Computed values

LiNbO3 (lithium metaniobate) [Pna21] | HSE06 hybrid DFT | heat of formation -2.63 eV atom⁻¹; vs expt.: LiNbO3 (rhombohedral, R3c): formation enthalpy = -1342 kJ/mol, or -2.782 eV/atom (powder, 298 K, oxide melt solution calorimetry with thermochemical cycle)
CaZr4As5 [R-3m] | r2SCAN meta-GGA | atomic volume 21.3 Å^3/atom
GaAl2As3 [P63mc] | HSE06 with spin-orbit coupling where it matters, at 300 K | electron density-of-states effective mass (HSE06) 0.13 m_e
LaOS [Cmce] | r2SCAN meta-GGA | r2SCAN-calculated ε_inf 5.32